{"compound": "Bi2Ag2RbCs3", "space_group": "Pm", "method": "PET-OMat-S+D3(BJ) (machine-learned potential)", "remark": "without LO-TO splitting", "maximum zone-center phonon frequency (no LO-TO splitting) [cm^-1]": 160}
{"compound": "mercury selenide (HgSe)", "space_group": "P3_221", "system": "-2.25% axial strain along [1-100] at fixed cross-section", "method": "r2SCAN meta-GGA", "remark": "without LO-TO splitting", "maximum zone-center phonon frequency (no LO-TO splitting) [cm^-1]": 225, "lab value": "unstrained HgSe (F-43m): highest zone-centre phonon 132 cm⁻¹ (far-infrared reflectivity)"}
{"compound": "AlYSi2O7", "space_group": "C2", "method": "DFT (PBEsol)", "remark": "without LO-TO splitting", "maximum zone-center phonon frequency (no LO-TO splitting) [cm^-1]": 971}
{"compound": "CaRbSbCl6", "space_group": "P312", "method": "DFT (PBEsol)", "remark": "without LO-TO splitting", "maximum zone-center phonon frequency (no LO-TO splitting) [cm^-1]": 255}
{"compound": "CuInSe2", "space_group": "R-3m", "method": "DFT (PBEsol)", "remark": "without LO-TO splitting", "maximum zone-center phonon frequency (no LO-TO splitting) [cm^-1]": 321, "lab value": "CuInSe2 (I-42d): highest zone-centre phonon 212 cm⁻¹ (unpolarised far-infrared reflectivity)"}
{"compound": "VLi3Se2Te2", "space_group": "Cmm2", "method": "DFT (PBEsol)", "remark": "without LO-TO splitting", "maximum zone-center phonon frequency (no LO-TO splitting) [cm^-1]": 424}
{"compound": "NiNa2Br5", "space_group": "I4mm", "method": "DFT (PBEsol)", "remark": "without LO-TO splitting", "maximum zone-center phonon frequency (no LO-TO splitting) [cm^-1]": 287}
{"compound": "BiRb2SbO4", "space_group": "C2", "system": "+1.5% [100] uniaxial strain", "method": "r2SCAN meta-GGA", "remark": "without LO-TO splitting", "maximum zone-center phonon frequency (no LO-TO splitting) [cm^-1]": 610}
{"compound": "InNaS2", "space_group": "P3m1", "method": "SOGGA", "remark": "without LO-TO splitting", "maximum zone-center phonon frequency (no LO-TO splitting) [cm^-1]": 303, "lab value": "InNaS2 (rhombohedral layered, R-3m): highest zone-centre phonon 293 cm⁻¹ (film, 300 K, Raman)"}
{"compound": "Rb2SeI6", "space_group": "Fm-3m", "method": "DFT (PBEsol)", "remark": "without LO-TO splitting", "maximum zone-center phonon frequency (no LO-TO splitting) [cm^-1]": 188}
{"compound": "ZrCaGeO5", "space_group": "C2/c", "method": "r2SCAN meta-GGA", "remark": "without LO-TO splitting", "maximum zone-center phonon frequency (no LO-TO splitting) [cm^-1]": 857}
{"compound": "strontium iodide (SrI2)", "space_group": "P-62m", "method": "DFT (PBEsol)", "remark": "without LO-TO splitting", "maximum zone-center phonon frequency (no LO-TO splitting) [cm^-1]": 124}